rev-vdW-DF2 gives PbGe$_2$SnTe$_5$ (space group #156) ((0001) in-plane biaxial strain of +2%) a lattice constant a of 4.360 Å, a c-axis lattice parameter of 16.73 Å, a density ρ of 6.686 g cm⁻³, an average nearest-neighbour interatomic distance of 2.987 Å, a shortest Pb nearest-neighbour distance of 3.057 Å and a distance from Pb to its farthest first-shell neighbor of 3.057 Å.
DFT (PBEsol) predicts that PbGe (space group F-43m) (+0.8% uniaxial strain along [111]) has a lattice constant a of 6.319 Å, a density ρ of 7.368 g cm⁻³, an average nearest-neighbour interatomic distance of 2.734 Å, a shortest Ge nearest-neighbour distance of 2.734 Å, a distance from Ge to its farthest first-shell neighbor of 2.742 Å and a mean strain normal to the load axis of -0.170 %.
DFT (PBE) predicts that HfNbAlC (space group #164) has a lattice constant a of 3.199 Å, a c-axis lattice parameter of 14.15 Å, a density ρ of 8.218 g cm⁻³ and an average nearest-neighbour interatomic distance of 2.393 Å.
DFT (PBEsol) predicts that FeB-type HfSi has a lattice constant a of 6.842 Å, a cell length b of 3.765 Å, a c-axis lattice parameter of 5.210 Å, a density ρ of 10.22 g cm⁻³, an average nearest-neighbour interatomic distance of 2.572 Å and a shortest Si nearest-neighbour distance of 2.455 Å. In the lab, it shows a = 6.889, b = 3.772, c = 5.223 Å (diffraction, on the paper's own axes) and a density of 10.28 g/cm³ (X-ray).
r2SCAN meta-GGA predicts that ThAu$_2$Al$_2$ (space group #129) ((110) in-plane biaxial strain of -1.5%) has a lattice constant a of 4.399 Å, a c-axis lattice parameter of 10.26 Å, a density ρ of 11.38 g cm⁻³, an average nearest-neighbour interatomic distance of 2.676 Å, a shortest Th nearest-neighbour distance of 3.291 Å and a distance from Th to its farthest first-shell neighbor of 3.406 Å.
DFT-LDA gives Bi$_2$SbS$_3$ (space group #164) a lattice constant a of 4.382 Å, a c-axis lattice parameter of 8.302 Å, a density ρ of 7.649 g cm⁻³, an average nearest-neighbour interatomic distance of 2.874 Å, a shortest Sb nearest-neighbour distance of 2.857 Å and a distance from Sb to its farthest first-shell neighbor of 2.857 Å.
DFT (PBEsol) predicts that Li$_2$Sr$_2$CTe (space group #31) (uniaxial [100] strain of +0.8%) has a lattice constant a of 4.143 Å, a cell length b of 7.507 Å, a c-axis lattice parameter of 8.412 Å, a density ρ of 4.173 g cm⁻³, an average nearest-neighbour interatomic distance of 2.528 Å and a shortest Te nearest-neighbour distance of 2.780 Å.
DFT (PBE) gives Cu2NiSn (space group F-43m) (at 10 GPa) a lattice constant a of 5.940 Å, a density ρ of 9.651 g cm⁻³, an average nearest-neighbour interatomic distance of 2.572 Å, a shortest Ni nearest-neighbour distance of 2.572 Å, a distance from Ni to its farthest first-shell neighbor of 2.572 Å and a volume change of -6.352 %.
DFT (PBE) gives NiGa$_2$Se$_4$ (space group #121) ((001) in-plane biaxial strain of +0.5%) a lattice constant a of 5.481 Å, a c-axis lattice parameter of 11.41 Å, a density ρ of 4.980 g cm⁻³, an average nearest-neighbour interatomic distance of 2.401 Å, a shortest Se nearest-neighbour distance of 2.374 Å and a distance from Se to its farthest first-shell neighbor of 2.468 Å.
r²SCAN+D3(BJ) predicts that TaWSe$_4$ (space group #164) ((0001) in-plane biaxial strain of +0.5%) has a lattice constant a of 3.393 Å, a c-axis lattice parameter of 25.91 Å, a density ρ of 8.751 g cm⁻³, an average nearest-neighbour interatomic distance of 2.565 Å, a shortest W nearest-neighbour distance of 2.549 Å and a distance from W to its farthest first-shell neighbor of 2.550 Å. Experiment gives unstrained W0.50Ta0.50Se2 (alloy, CdCl2 type, R-3m) a density of 8.999 g/cm³ (powder, X-ray density).
r2SCAN meta-GGA gives CoNi3Si8 (space group P4/mmm) a lattice constant a of 3.796 Å, a c-axis lattice parameter of 10.61 Å, a density ρ of 4.990 g cm⁻³ and an average nearest-neighbour interatomic distance of 2.301 Å.
DFT (PBEsol) gives RuCu$_4$Al$_{10}$ (space group #166) ((0001) in-plane biaxial strain of +2.4%) a lattice constant a of 4.155 Å, a c-axis lattice parameter of 49.33 Å, a density ρ of 4.223 g cm⁻³, an average nearest-neighbour interatomic distance of 2.488 Å, a shortest Cu nearest-neighbour distance of 2.474 Å and a distance from Cu to its farthest first-shell neighbor of 2.550 Å.
DFT (PBEsol) gives chalcopyrite AgGaSe2 (space group I-42d) (at 1.5 GPa) a lattice constant a of 5.888 Å, a c-axis lattice parameter of 11.04 Å, a density ρ of 5.824 g cm⁻³, an average nearest-neighbour interatomic distance of 2.460 Å and a ⟨d$_{NN}$⟩ (Ga site, 4-fold coordination) of 2.420 Å. In experiments on AgGaSe2 (chalcopyrite, I-42d) at ambient pressure, a = 5.985, c = 10.9 Å (298 K) and the density is 5.84 g/cm³ (X-ray).
DFT (PBEsol) predicts that PbGeSSe (space group #26) ((010) in-plane biaxial strain of -1.5%) has a lattice constant a of 3.956 Å, a cell length b of 4.238 Å, a c-axis lattice parameter of 11.06 Å, a density ρ of 7.001 g cm⁻³, an average nearest-neighbour interatomic distance of 2.520 Å and a shortest Pb nearest-neighbour distance of 2.822 Å.
DFT (PBE) predicts that FeNiB2 (space group Amm2) (+1.5% uniaxial strain along [100]) has a lattice constant a of 3.041 Å, a cell length b of 2.893 Å, a c-axis lattice parameter of 7.322 Å, a density ρ of 7.020 g cm⁻³, an average nearest-neighbour interatomic distance of 1.968 Å and a shortest Fe nearest-neighbour distance of 2.112 Å.
DFT (PBE) predicts that TaVS5 (space group Pm) (at 1 GPa) has a lattice constant a of 4.598 Å, a cell length b of 4.403 Å, a c-axis lattice parameter of 7.491 Å, a density ρ of 4.303 g cm⁻³, an average nearest-neighbour interatomic distance of 2.317 Å and a shortest S nearest-neighbour distance of 2.205 Å.